With GW (G0W0@PBE), we obtain for CaTaNO2 in #123 a calculated energy band gap of 1.21 eV. When CaTaNO2 (orthorhombic perovskite, Pnma) is measured, the band gap is 2.4 eV (powder, diffuse reflectance).